Sn2ZrHfO8 (No. 71) | DFT-LDA (remark: doubtful: it includes the strain energy of another functional's geometry) | formation energy per atom -3.0 eV per atom
Mg3Te2Se (No. 71) | DFT (PBEsol) | formation energy per atom -1.0 eV per atom
Au3AgLi4Se4 (No. 12) | WC (remark: doubtful: it includes the strain energy of another functional's geometry) | formation energy per atom -0.6 eV per atom
LiKO (No. 216) | SOGGA | formation energy per atom -1.0 eV per atom
BaSr2Ca3 (P4/mmm) | MS-PBEl (remark: doubtful: it includes the strain energy of another functional's geometry) | formation energy per atom 0.1 eV per atom
Ni2ZrLaGe2 (No. 164) | DFT (r2SCAN) | formation energy per atom -0.8 eV per atom
ZnHgBe2Se4 (No. 8) | SevenNet-l3i5 (machine-learned potential) | formation energy per atom -0.6 eV per atom
HgZn3SSe3 (Cm) | DFT-LDA (remark: doubtful: it includes the strain energy of another functional's geometry) | formation energy per atom -0.6 eV per atom
Al3P2As (No. 44) | PET-MAD-S 1.6 (machine-learned potential) | formation energy per atom -0.7 eV per atom
Ni2ScSi (No. 194) | PET-OMat-S (machine-learned potential) | formation energy per atom -0.7 eV per atom
RuAgZn2 (Fm-3m) | hybrid DFT (HSE06) | formation energy per atom 0.0 eV per atom
Cs2NaInF6 (Fm-3m) | SevenNet-l3i5 (machine-learned potential) | formation energy per atom -2.8 eV per atom
GaY3O (No. 221) | hybrid DFT (HSE06) | formation energy per atom -1.5 eV per atom
LaAl3 (R-3m) | vdW-DF2 | formation energy per atom -0.4 eV per atom [experimental value: LaAl3 (P63/mmc): formation enthalpy = -176 kJ/mol (powder, direct calorimetry)]
PdCu2V (No. 139) | r²SCAN+SOC | formation energy per atom -0.1 eV per atom
In2RaBr6 (No. 146) | r²SCAN+D3(BJ)-ATM+SOC | formation energy per atom -1.5 eV per atom
Co2NiSi3 (C2/m) | RPA@r²SCAN (remark: doubtful: it includes the strain energy of another functional's geometry) | formation energy per atom -0.2 eV per atom
MgZn3S4 (P-4m2) | DFT (r2SCAN) | formation energy per atom -1.2 eV per atom
Bi2Ni2LaBa (No. 164) | DFT-LDA (remark: doubtful: it includes the strain energy of another functional's geometry) | formation energy per atom -0.5 eV per atom
MoMgSe4 (No. 13) | TM | formation energy per atom -0.4 eV per atom
ScHf5 (P-62m) | DFT (PBEsol) | formation energy per atom 0.0 eV per atom
SnGaYAl (No. 47) | DFT-LDA (remark: doubtful: it includes the strain energy of another functional's geometry) | formation energy per atom -0.5 eV per atom
InAu2AsSe4 (P1) | PET-OMat-S+D3(BJ) (machine-learned potential) | formation energy per atom -0.1 eV per atom
Cd3Mg2Te5 (No. 119) | vdW-DF2 | formation energy per atom -0.7 eV per atom
TaOBr2I (No. 12) | SevenNet-l3i5+D3(BJ) (machine-learned potential) | formation energy per atom -1.5 eV per atom
In3Fe2 (No. 164) | DFT (r2SCAN) | formation energy per atom 0.1 eV per atom
GaRbH4 (No. 216) | RPA@r²SCAN | formation energy per atom -0.2 eV per atom
GaPt2TiCa (No. 119) | PET-MAD-S 1.6 (machine-learned potential) | formation energy per atom -1.0 eV per atom
Li2SOH2 (Pmn21) | DFT (PBEsol) | formation energy per atom -1.2 eV per atom
GaAl3As2PSb (Pm) | DFT-LDA | formation energy per atom -0.4 eV per atom
Pd3Al (P63/mmc) | DFT (r2SCAN) | formation energy per atom -0.6 eV per atom
ScMoB2 (Amm2) | hybrid DFT (HSE06) (remark: doubtful: it includes the strain energy of another functional's geometry) | formation energy per atom -0.6 eV per atom